Calculated properties

Q: What does rVV10 give for Ga₂Ni₂Se₅ (P3̄m1)?
A: The elastic stiffness constant C33 is 64.50 GPa, the elastic stiffness constant C44 is 11.88 GPa and the Poisson's ratio (Hill) is 0.301.

Q: What does PBEsol give for Zn₂BePbTe₄ (P3m1)?
A: The optical reflectivity at a wavelength of 589 nm is 34.62 %, the refractive index at 589 nm is 3.817, the imaginary part of the refractive index at 589 nm is 0.389, the refractive index at 193 nm is 1.191 and the imaginary part of the refractive index at 193 nm is 2.246.

Q: What does HSE06 give for FeCo (Pmma) (remark: not the ground state)?
A: The electronic density of states near the Fermi level (within about 0.2 eV) is 0.389 states/eV per atom, the spin polarisation in the vicinity of the Fermi level is -52.02 % and the maximum spin magnetic moment on a single atom is 2.987 μB.
Experimentally, FeCo (Pm-3m) has an ordered moment of 2.9 μB (for Fe, ordered alloy, neutron diffraction and magnetometer).

Task: estimate the r2SCAN result for AgSnBi2Te4 (P2/m) (at 8 GPa).
Answer: lattice parameter a 7.192 Å, b-axis length 4.506 Å, c 7.335 Å, volumetric mass density 8.700 g/cm³, mean nearest-neighbour distance 2.972 Å and shortest Bi–neighbor distance in the first coordination shell 3.049 Å

Task: estimate the HSE06 result for HoAs2O4Cl (P4/mmm) (remark: doubtful).
Answer: calculated bandgap 1.3 eV

Task: estimate the HSE06+BSE result for C₈H₁₀N₂O₆ (P1).
Answer: binding energy of the lowest Q = 0 exciton 2.429 eV

Task: estimate the HSE06 result for Zr₃PtS₆Se₂ (R3̄m).
Answer: calculated bandgap 1.0 eV

Q: What does HSE06 give for TiNiLa₂O₆ (R3̄) (remark: not the ground state)?
A: The maximum spin magnetic moment on a single atom is 1.734 μB.
In the lab, TiNiLa2O6 (P21/c) shows an ordered moment of 2.05 μB (for Ni, 1.5 K, neutron powder diffraction).

Q: What does WC give for Hg₃SnCd₂Te₆ (Cm) (at 6 GPa)?
A: The electronic density of states near the Fermi level (within about 0.4 eV) is 0.303 states/eV per atom.

Task: estimate the r2SCAN result for IrCu2Ni (I4/mmm).
Answer: volumetric mass density 12.97 g/cm³, mean nearest-neighbour distance 2.565 Å, lattice parameter a 3.628 Å, c 7.354 Å and mean distance between the copper site and the 12 closest atoms 2.577 Å

Q: What does LDA give for CSe₂ (Cmce)?
A: The calculated minimum direct band gap is 2.370 eV.

Q: What does r2SCAN give for Pd₇Pt₃Fe₂ (C2/m) ([010]–[100] shear strain: +1.8%)?
A: The electronic density of states near the Fermi level (within about 0.4 eV) is 0.827 states/eV per atom, the spin polarisation in the vicinity of the Fermi level is -29.76 % and the maximum spin magnetic moment on a single atom is 3.483 μB.